Calculated properties

Sn3S3Te2Se, sheet | HSE03 (remark: doubtful) | electron affinity: 5.62 eV
AgCl (P63mc), (10-10) surface, 7.3 Å film | rSCAN | electron affinity: 4.61 eV; vs experiment: AgCl (Fm-3m): electron affinity = 3 eV
polar orthorhombic HfO₂ (#29), (1 0 0) facet, 5.2 Å slab | PBEsol | electron affinity: 3.28 eV; vs experiment: HfO2 (phase not stated): electron affinity = 2.7 eV
Y₂ScInN₄ (#166), (112̄0) facet, 5.0 Å slab | LDA | electron affinity: 3.29 eV
B1 ScN, (1 1 0) facet, 9.6 Å slab | PBE | electron affinity: 2.92 eV
cubic BAs (#216), (1 1 0) facet, 8.5 Å slab | r2SCAN | electron affinity: 4.71 eV
HfSi4C5 (I-4), (100) surface, 10.6 Å film | PBE | electron affinity: 4.97 eV
CdHgZnSe3 (P3m1), (11-20) surface, 10.5 Å film | r2SCAN | electron affinity: 4.42 eV
brucite MgH₂O₂ (#164), two-dimensional structure, 3-layer | PBE+D3 | electron affinity: 0.35 eV
zincblende ZnS (#216), (1 1 0) facet, 7.7 Å slab | PBE | electron affinity: 3.68 eV; vs experiment: electron affinity = 3.8 eV ((110) face, photoemission ionisation energy minus band gap)
ZnSiN₂ (#160), (112̄0) facet, 4.6 Å slab | PW91 | electron affinity: 4.41 eV
Li₂AuAlAs₂ (#160), (112̄0) facet, 8.5 Å slab | r2SCAN+D3(BJ) | electron affinity: 3.40 eV
Ga₂PAs (#156), (112̄0) facet, 5.9 Å slab | PBE | electron affinity: 4.53 eV
PtS₂ (#164), two-dimensional structure, 3-layer | r2SCAN+rVV10 | electron affinity: 4.95 eV
cubic ZrOS, (0 0 1) facet, 5.7 Å slab | LDA | electron affinity: 3.49 eV
zincblende CdS, (1 1 0) facet, 8.4 Å slab | PBE | electron affinity: 4.35 eV; vs experiment: CdS (P63mc): electron affinity = 4.8 eV (single crystal, photoemission)
strontiofluorite (SrF₂), (1 1 0) facet, 8.2 Å slab | r2SCAN | electron affinity: 0.53 eV
α-GeSe (#62), two-dimensional structure, 1-layer | rev-vdW-DF2 | electron affinity: 3.54 eV; vs experiment: GeSe (Pnma): electron affinity = 4.27 eV (ionisation energy less the band gap)
PdSeS (P21/c), (010) surface, 5.7 Å film | PBE | electron affinity: 4.62 eV
HfZrSe₃S, two-dimensional structure | PBEsol | electron affinity: 5.26 eV
YCrO3 (Pnma), (100) surface, 11.2 Å film | r2SCAN (remark: not the ground state) | electron affinity: 3.40 eV
thortveitite-type Mg₂As₂O₇, (1 1 0) facet, 15.3 Å slab | r2SCAN | electron affinity: 3.85 eV
InGaS₂ (#160), two-dimensional structure, 1-layer | HSE06@PBE (remark: doubtful) | electron affinity: 4.22 eV
3R-MoSSe (R3m), sheet, 2 layers | optB86b-vdW (remark: doubtful) | electron affinity: 5.17 eV